formula & space group & system & theory & remark & result & measured \\
\hline
zinc oxide (ZnO) & R3m & ε$_{biax}$ = -2% in the (10-10) plane & CHGNet 0.3.0 (machine-learned potential) & - & mean atomic volume 12.2 Å^3/atom & unstrained ZnO (P63mc): volume 11.80 Å³/atom (diffraction) \\
BaLaNiSbO6 & Cm & at 8 GPa & HSE06 & - & lattice parameter along the a axis 9.674 Å; b lattice parameter 5.588 Å; lattice constant c 5.639 Å; density ρ 7.401 g/cm³; mean distance to the closest neighbouring atom 2.074 Å; smallest first-neighbour distance of antimony 1.949 Å & - \\
GaW$_{3}$C$_{2}$ & P6$_{3}$/mmc & at 8 GPa & MS2 & - & electronic DOS in a window of about ±0.4 eV centered on the Fermi energy 0.593 states/eV per atom & - \\
Al$_{4}$In$_{2}$P$_{3}$Sb$_{3}$ & P-4m2 & - & LDA & doubtful: it includes the strain energy of another functional's geometry & formation enthalpy -0.22 eV/atom & - \\
Co$_{3}$SrB & Imma & - & GAM & - & magnetization M 0.78 μB per atom & - \\
MnNaCsH$_{6}$ & F-43m & - & N12-SX & - & magnetization M 0.33 μB per atom & - \\
ZnCdMgSe$_{3}$ & P6$_{3}$mc & at 3 GPa & PBEsol & - & hole eff. mass (directional harmonic avg.) 0.334 m₀; median energy of optical transitions 5.375 eV & - \\
NbYS$_{4}$ & I4$_{1}$/a & - & PBEsol & - & mean atomic volume 22.0 Å^3/atom & - \\
Gd$_{6}$As$_{2}$P$_{3}$Te & C2/m & - & PBEsol & - & lowest q = 0 optical phonon frequency ν$_{opt}$ (minus sign if imaginary) 61.89 cm⁻¹ & - \\
Zn$_{5}$Cd$_{2}$S$_{5}$Se$_{2}$ & R3m & - & HSE06 & - & calculated band gap E$_{g}$ 2.43 eV & - \\
HfRb$_{4}$Se$_{4}$ & I-42m & in the Rb$_{4}$HfS$_{4}$ lattice & HSE06 & - & calculated band gap E$_{g}$ 3.11 eV & - \\
cubic perovskite BaNbO3 & Pm-3m & - & PBEsol & - & electronic DOS in a window of about ±0.2 eV centered on the Fermi energy 0.241 states/eV per atom & - \\
MnSn$_{2}$Te$_{4}$ & R-3m & - & PBEsol+DMFT & - & maximum dynamically screened moment of a d shell in the paramagnetic state 3.937 μ_B; maximum instantaneous local moment of a d shell 4.033 μ_B & - \\
AlGa$_{3}$Au$_{2}$Ca$_{2}$ & Cm & - & r²SCAN & - & electronic DOS in a window of about ±0.2 eV centered on the Fermi energy 0.283 states/eV per atom & - \\
V$_{4}$ZrHf & Cm & - & optPBE-vdW & - & electronic DOS in a window of about ±0.4 eV centered on the Fermi energy 1.638 states/eV per atom & - \\
V2Ru & P-3m1 & - & r2SCAN+SOC & - & electronic DOS in a window of about ±0.2 eV centered on the Fermi energy 0.522 states/eV per atom & - \\